Simulation summary

| Compound | Symmetry | measured | Functional | Result |
|---|---|---|---|---|
| AcZnGe | P-6m2 | - | r2SCAN+rVV10 | maximum local moment m_max 0.10 Bohr magnetons; μ_0M_s 0.03 T; absolute spin polarisation at the Fermi level 8 % |
| CrUO6 | C2/c | - | r2SCAN+U | crystal density 4.56 g/cm^3; formation energy with respect to competing phases -12 meV atom⁻¹ |
| AgSO4 | C2/c | - | DFT (r2SCAN) | crystal density 4.02 g/cm^3; formation energy with respect to competing phases -18 meV atom⁻¹; cohesive energy (E_coh) 3.88 eV/atom |
| RbBa2Nb3O10 | Amm2 | - | hybrid DFT (HSE06) | theoretical band gap 2.02 eV |
| La2CrO6 | C2/c | - | DFT (r2SCAN) | magnetic moment per atom 0.00 μB per atom |
| MgS2O7 | P-1 | - | DFT-PBE | cell volume per atom 14.2 A^3/atom |
| FeSbO4 | P2/c | - | r2SCAN+U | current spin polarization P (maximized over direction) 0.0 %; maximum altermagnetic spin splitting 0.00 eV; average altermagnetic spin splitting 0.000 eV |
| Y2ScC4S | Imm2 | - | PBEsol, at 300 K with vibrations | finite-temperature volume V at 300 K (DFT-PBEsol, vibrations included) 14.61 A^3/atom |
| Ni3Mn4ThO12 | Im-3 | - | DFT (r2SCAN) | maximum local moment m_max 2.97 Bohr magnetons; μ_0M_s 0.47 T; absolute spin polarisation at the Fermi level 100 %; E(lowest non-FM order) − E(FM) -46 meV per magnetic atom |
| Ca3U2Cl12 | P-3 | - | r2SCAN+rVV10 | rigidity modulus 22 GPa; modulus of elasticity in tension 56 GPa |
| CrOsO4 | Pnc2 | - | r2SCAN+U | cell volume per atom 10.3 A^3/atom |
| NaCuO2 | C2/m | - | r2SCAN+rVV10 | bulk modulus B_0 78 GPa |
| Mg3B2N4 | P2/c | - | DFT (r2SCAN) | magnetic moment per atom 0.00 μB per atom |
| NbVCo4 | F-43m | - | DFT (LDA) | theoretical band gap 0.00 eV |
| MgBe2Se3 | Cmc2_1 | - | DFT (r2SCAN) | crystal density 3.89 g/cm^3; formation energy with respect to competing phases 34 meV atom⁻¹; cohesive energy (E_coh) 3.90 eV/atom |
| Fe2O2(OH)Cl | Pmn21 | - | r2SCAN+U+rVV10 | crystal density 3.61 g/cm^3 |
| IrO2 | P4_2/mnm | volume = 10.68 Å³/atom (diffraction) | r2SCAN+rVV10 | cell volume per atom 10.5 A^3/atom |
| α-MoB2 | P6/mmm | formation enthalpy = -0.333 eV/atom (hexagonal, 298 K) | DFT (r2SCAN) | E_f -0.27 eV/atom |
| Ga2SeS2 | R3m | - | r2SCAN+rVV10 | magnetic moment per atom 0.00 μB per atom |
| LaYCl6 | P-1 | - | DFT (r2SCAN) | theoretical min. direct gap 4.31 eV |
| Co3Be7Si2 | I4/mmm | - | DFT (r2SCAN) | cell volume per atom 8.9 A^3/atom |
| Co2MnFe2SnO8 | C2/m | - | r2SCAN+U | magnetic moment per atom 0.64 μB per atom |
| BaIn2As2 | P2/m | - | hybrid DFT (HSE06) | theoretical min. direct gap 0.70 eV |
| Ni3In2Se2 | R-3m | - | DFT (r2SCAN) | E_f -0.36 eV/atom |
| LuAuSn | P6_3mc | - | DFT (r2SCAN) | theoretical band gap 0.00 eV |
| Co3NTe | Fd-3m | - | DFT-PBEsol | theoretical band gap 0.00 eV |
| GdAl3 | R-3m | - | DFT (r2SCAN) | cell volume per atom 19.6 A^3/atom |
| SrCuF4 | I4/mcm | volume = 14.16 Å³/atom (diffraction) | r2SCAN+rVV10 | cell volume per atom 13.9 A^3/atom |
| RbMn3CrO8 | P-3m1 | - | r2SCAN+rVV10 | rigidity modulus 31.1 GPa; modulus of elasticity in tension 79.4 GPa |
| LaI3 | P2_1/m | LaI3 (Cmcm): formation enthalpy = -656.9 kJ/mol (298 K) | DFT (r2SCAN) | E_f -1.76 eV/atom |
| LiRu2Cl6 | P-31m | - | DFT (r2SCAN) | crystal density 3.86 g/cm^3; formation energy with respect to competing phases 47 meV atom⁻¹; cohesive energy (E_coh) 3.42 eV/atom; density of states at the Fermi level 0.67 per eV per atom |
| KZn4Sb3O12 | R3 | - | DFT (r2SCAN) | magnetic moment per atom 0.00 μB per atom |